{"compound": "tetragonal RbNaMg₂Bi₂", "space_group": "P4mm, #99", "system": "Li atom occupying a Mg lattice site (LiMg), substitution level 1/8", "method": "PBEsol", "remark": "doubtful", "net spin moment of the cell [μB]": 0.310, "largest spin moment on one atom [μB]": 0.043}
{"compound": "B20 NiSi", "space_group": "P213", "system": "Mg substituting for Ni, 1 in 16", "method": "HSE06", "density of states within about 0.4 eV of the Fermi level [states/eV per atom]": 0.285}
{"compound": "(11-20)-oriented rhombohedral ZrTiAs₂ surface", "space_group": "R3m, #160", "system": "3.7 Å thick film", "method": "BLYP", "remark": "doubtful: it includes the strain energy of another functional's geometry", "surface energy [J/m²]": 0.84}
{"compound": "monoclinic Sn₂Ge₅C", "space_group": "Pm, #6", "system": "neutral vacant Ge site (VGe) (site 4 of 5), 32 atoms/cell", "method": "r2SCAN", "largest shift of a host atom [Å]": 2.216}
{"compound": "orthorhombic TiMoSi", "space_group": "Pnma, #62", "method": "PBEsol", "elastic Debye temperature [K]": 547.3}
{"compound": "Mg2Zn3SSe4", "space_group": "R3m", "method": "PET-OMat-S (machine-learned potential)", "shear modulus (Hill average) [GPa]": 21.76, "Young's modulus (Hill average) [GPa]": 57.30, "elastic constant C11 [GPa]": 86.14, "elastic constant C12 [GPa]": 36.17, "elastic constant C13 [GPa]": 31.16, "elastic constant C33 [GPa]": 99.20}
{"compound": "orthorhombic CrAlSe₃", "space_group": "Cmc2₁, #36", "method": "mBEEF", "calculated widest gap near the Fermi level [eV]": 0.889, "calculated gap between filled and empty levels [eV]": 0.889}
{"compound": "TaMoSi", "space_group": "Ima2", "system": "(010) surface, 12.0 Å film", "method": "HISS", "calculated band gap [eV]": 0.00}
{"compound": "B2 NpAs", "experiment": "NpAs (Fm-3m): volume 24.67 Å³/atom (diffraction)", "method": "PBEsol", "volume [Å³ per atom]": 20.3}
{"compound": "(100)-oriented orthorhombic Mg₃ZnO₄ surface", "space_group": "Imm2, #44", "system": "8.7 Å thick film", "method": "HISS", "electron affinity [eV]": 1.91}
{"compound": "(110)-oriented tetragonal CoNiCu surface", "space_group": "P4mm, #99", "system": "6.9 Å thick film", "method": "HSE06", "density of states within about 0.2 eV of the Fermi level [states/eV per atom]": 0.118, "spin polarisation near the Fermi level [%]": 51.88, "largest spin moment on one atom [μB]": 2.170}
{"compound": "NiSe", "system": "slab model of the (0001) surface, ~8 Å thick, outermost Se replaced by S", "method": "HSE06", "calculated band gap [eV]": 0.00}